Calculated properties

formula  space group  system  experiment  method  remark  result
Hf2ZrWN4  P3m1  -  -  GGA-PBEsol  -  bulk modulus 290 GPa
Zr2AuCu  Pmm2  -  -  PET-OMat-S (machine-learned potential)  without LO-TO splitting  maximum zone-center phonon frequency (no LO-TO splitting) 192 cm-1
LaAl  Pm-3m  with the lattice vectors of YAl  -  HSEsol  -  N(E) within ~0.2 eV of E_F 0.279 states/eV per atom; average Fermi velocity 5.242 10⁵ m/s
Sc2WB6  P6/mmm  -  -  PET-OMAD-S (machine-learned potential)  -  C44 219.4 GPa; ν_VRH 0.140; isotropic aggregate V_P 8.568 km/s; transverse sound velocity v_t of the polycrystalline aggregate 5.544 km/s; elastic Debye temperature θ_D 867.0 K
Ni2GeSi  Pmc21  -  -  MACE-MPA-0 (machine-learned potential)  -  G_H 66.95 GPa; polycrystalline Young's modulus (Hill) 174.5 GPa; ν_VRH 0.303; isotropic aggregate V_P 5.806 km/s; transverse sound velocity v_t of the polycrystalline aggregate 3.084 km/s; elastic Debye temperature θ_D 437.9 K
InGaS2Se  Cm  +1.5% biaxial strain in the (001) plane  -  r2SCAN+SOC  -  calculated minimum direct band gap 0.914 eV
beta-tellurium(VI) oxide  -  -2% equibiaxial strain in (0001)  -  SOGGA11-X  -  calculated minimum direct band gap 5.289 eV; strain-induced change in total energy 5.589 meV atom⁻¹; mean in-plane stress σ_∥ (positive = tensile) -3.554 GPa
La2AgIn3  P3m1  -  -  HISS+SOC  -  average volume per atom 27.7 Å³/atom
BiSbTe5  Cm  uniaxial strain ∥ [010]: -3%, transverse dimensions constant  -  HSE06+D3(BJ)  -  calculated bandgap 0.69 eV
MgCd2HgS4  P3m1  -  -  GGA-PBEsol  -  directionally averaged hole effective mass (harmonic mean) 0.289 mₑ; G_H 16.89 GPa; polycrystalline Young's modulus (Hill) 46.31 GPa; C11 84.16 GPa; C12 51.67 GPa
Ta2V3  Fmmm  P = 12 GPa  -  HSE06  -  average volume per atom 14.4 Å³/atom
Cd5SeTe4  R3m  -  Cd5SeTe4 (alloy, F-43m): band gap 1.43 eV (photoluminescence)  r²SCAN  -  calculated minimum direct band gap 0.835 eV
silicon(IV) oxide  P6322  -  SiO2 (amorphous, fused silica): band gap 8.9 eV  r²SCAN  -  calculated bandgap 6.17 eV
FrAu2CuS2  C2/m  -  -  r2SCAN+D3(BJ)  -  m_e* 0.35 mₑ
Ta2VCo2Mo  C2/m  -  -  HSE06  -  N(E) within ~0.2 eV of E_F 0.708 states/eV per atom; G_H 103.2 GPa; polycrystalline Young's modulus (Hill) 272.3 GPa; ν_VRH 0.320; isotropic aggregate V_P 5.604 km/s; transverse sound velocity v_t of the polycrystalline aggregate 2.884 km/s
Cd3Zn2STe4  Cm  -2.4% equibiaxial strain in (010)  -  HISS  -  calculated bandgap 2.12 eV
Cs3TeO4H  P-43m  -  -  GGA-PBEsol  -  E_f -1.16 eV per atom
cadmium monosulfide  R3m  -  CdS (wurtzite, P63mc): band gap 2.42 eV (at Γ)  DD-RSH-CAM  -  calculated minimum direct band gap 2.656 eV
CaSnTe2  P4/mmm  -  -  SevenNet-l3i5 (machine-learned potential)  -  bulk modulus 33 GPa
SiSe2  P-3m1  -  -  HSE06+D3  -  highest phonon frequency at q = 0 for the cell used in the calculation 488.4 cm-1
Cs2TeSOF4  Cm  -  -  GGA-PBEsol  without LO-TO splitting  maximum zone-center phonon frequency (no LO-TO splitting) 787 cm-1
ZrNb2CN2  I4mm  -  -  GGA-PBEsol  -  E_f -1.24 eV per atom
KSeO4  P-1  -  -  HSE06  -  calculated bandgap 5.73 eV
Ge3Si2C  P3m1  +1% equibiaxial strain in (10-10)  -  HISS  -  average volume per atom 18.1 Å³/atom